Simulation summary

Compound; Space group; Case; Functional; Remark; Result; experimental value
Sn4S6TeSe; P1, No. 1; -; r2SCAN+D3(BJ); -; mean atomic volume 25.3 Å³ per atom; -
Li2InAlS2Se2; C2; -; r2SCAN; -; directionally averaged hole effective mass (harmonic mean) 0.635 m_e; -
AgSbF6; R-3; -; HSE06; -; mean atomic volume 19.6 Å³ per atom; AgSbF6 (Ia-3): volume = 14.93 Å³/atom (diffraction)
Cs2Mg2Si2O7; P-31m; -; r2SCAN; -; electron effective mass 0.40 m_e; -
LaVO4; I4_1/a, No. 88; started as C2/c; PBEsol; without LO-TO splitting; ω_max(Γ) 833 cm-1; LaVO4 (monoclinic monazite, P21/c): highest zone-centre phonon = 874.1 cm⁻¹ (powder, 300 K, Raman spectroscopy)
Mg2CdSe2Te; Cmc2_1, No. 36; -3% uniaxial strain along [100], other dimensions held; r2SCAN; -; "lowest optical-branch frequency at the BZ center (negative for an imaginary mode) 38.56 cm-1; orientationally averaged electronic relative permittivity ε_r,∞ 5.173; zero-frequency electronic refractive index (directional average) 2.275"; -
Y2SSe2; Immm, No. 71; -; PBEsol; without LO-TO splitting; ω_max(Γ) 266 cm-1; -
La2Rh3Ni; R-3m, No. 166; -; r2SCAN; -; bulk resistivity at room temperature 31.6 μΩ-cm; -
H2AlBr5; P1; -; rVV10; -; mean atomic volume 26.6 Å³ per atom; -
Lu2C3N6; R32; +2.25% biaxial strain in the (10-10) plane, other dimensions held; r2SCAN; -; "lowest optical-branch frequency at the BZ center (negative for an imaginary mode) 93.22 cm-1; orientationally averaged electronic relative permittivity ε_r,∞ 3.607; zero-frequency electronic refractive index (directional average) 1.899"; -
CsRbPtH2; R3m, No. 160; -; r2SCAN+rVV10; -; theoretical E_gap 2.47 eV; -
CsH2N; Cm, No. 8; -; HSE06; -; mean atomic volume 19.6 Å³ per atom; -